Computed values

crystal & symmetry & system & experimental value & theory & result \\
\hline
orthorhombic LiSrSb & Pnma, #62 & - & - & HSE06 & calculated smallest valence-to-conduction band separation at the same k-point 1.18 eV \\
Ba(SCN)2 & C2/c & - & volume = 21.29 Å³/atom (diffraction) & r²SCAN & volume 21.7 Å^3/atom \\
monoclinic In$_{2}$Te$_{3}$Se$_{2}$ & C2/m, #12 & - & - & HSE06 & calculated smallest valence-to-conduction band separation at the same k-point 1.34 eV \\
tetragonal Ca$_{3}$SnTe$_{4}$ & I4/mmm, #139 & - & - & HSE06 & calculated smallest valence-to-conduction band separation at the same k-point 1.17 eV \\
monoclinic SiB$_{2}$O$_{5}$ & C2, #5 & - & - & r²SCAN+rVV10 & volume 13.7 Å^3/atom \\
trigonal LiTlHPO$_{3}$ & P3, #143 & - & - & HSE06 & calculated smallest valence-to-conduction band separation at the same k-point 5.59 eV \\
tetragonal KMgP & P4/nmm, #129 & carriers: electrons & - & a model fitted to full electron-phonon transport (PBEsol, on bands fitted to HSE06's) & highest direction-averaged electron power factor (PF), modelled by a fit to full matrix elements 3.2 μW/(cm K²) \\
trigonal Cd$_{2}$AuNbF$_{6}$ & P$\bar{3}$1m, #162 & - & - & vdW-DF3-opt2 & E$_{form}$ -2.24 eV/atom \\
2H ε-GaSe & - & - & - & r²SCAN+D4 & magnetic moment 0.00 μB per atom \\
LiSc2SbO6 & R3 & - & - & G₀W₀@r²SCAN (with r²SCAN's spin-orbit coupling added) & minimum vertical band gap from one-shot GW with spin-orbit coupling 6.63 eV; calculated minimum direct gap minus fundamental gap from G0W0 with spin-orbit coupling 0.12 eV \\
orthorhombic Ba$_{4}$TlSn$_{3}$ & Pmm2, #25 & - & - & r²SCAN & E$_{form}$ -0.77 eV/atom \\
tetragonal SrRu$_{2}$As$_{2}$ & I4/mmm, #139 & - & - & phonons alone in PBEsol, at 300 K & 300 K mean free path of conduction electrons 6.3 nm \\